Crystal	Symmetry	Method	Remark	Volume [Å³/atom]	experimental value
Al₃In₅N₈	No. 8	PET-OMat-S (machine-learned potential)	-	13.8	-
Te2Se	C2	PET-OMAD-S+D3(BJ) (machine-learned potential)	-	26.8	-
CdO₃Sn	No. 155	AM05	-	13.2	-
InO₃Sc	No. 161	MACE-MPA-0 (machine-learned potential)	-	12.6	-
FeMn	No. 123	DFT-PBEsol	doubtful	10.2	-
SnBiSbTe4	R3m	DFT (LDA)	-	31.8	-
GeMg₂S₈SiZn₂	No. 12	MACE-MPA-0 (machine-learned potential)	-	19.5	-
PtSSe	No. 14	DFT (LDA)	-	20.1	-
InN	No. 216	DFT-PBE	-	16.1	InN (P63mc): volume 15.39 Å³/atom (diffraction)
periclase (MgO)	-	MACE-MPA-0 (machine-learned potential)	-	9.6	volume 9.35 Å³/atom (300 K, diffraction)
Ag₂NiSn	No. 129	PET-OMat-S (machine-learned potential)	-	17.1	-
rock-salt SeSn	-	rev-vdW-DF2	-	27.2	volume 27.27 Å³/atom (diffraction)